Lattice constant a, by material and method

PrCo2B2 (I4/mmm)
- calculated, DFT (PBEsol): 3.528 Å
- measured: 3.599 Å (298 K)
- measured: 3.6 Å (body-centred tetragonal, polycrystal, XRD Rietveld refinement)

TbCoGa5 (P4/mmm)
- calculated, DFT (PBE): 4.236 Å
- measured: 4.217 Å (HoCoGa5 type)

BaH5O3Br (P4/nmm)
- calculated, r2SCAN+D3(BJ): 4.556 Å
- measured: 4.557 Å (diffraction)

Cu3Au-type La3In (Pm-3m)
- calculated, DFT (PBEsol): 4.964 Å
- measured: 5.07 Å (L1_2)
- measured: 5.079 Å (cubic Cu3Au type, powder X-ray diffraction)

tetragonal Fe2As (P4/nmm)
- calculated, DFT (PBE): 3.67 Å
- measured: 3.627 Å (Cu2Sb type)
- measured: 3.63 Å (Cu2Sb type)
- measured: 3.634 Å (Cu2Sb type)
- measured: 3.628 Å (295 K, powder X-ray diffraction)

ScCo2Al (Fm-3m)
- calculated, DFT (PBEsol): 5.892 Å
- measured: 5.96 Å (L2_1)

Ba2CuTlO5 (P4/mmm)
- calculated, DFT (PBE): 3.84 Å
- measured: 3.847 Å
- measured: 3.822 Å (Tl1201, oxygen-deficient)
- measured: 3.869 Å (1021, tetragonal, ceramic, 298 K, powder x-ray diffraction)
- measured: 3.85 Å (1201)

6H-BaRuO3 (P63/mmc)
- calculated, DFT (r2SCAN): 5.72 Å
- measured: 5.713 Å (6-layer polytype, diffraction)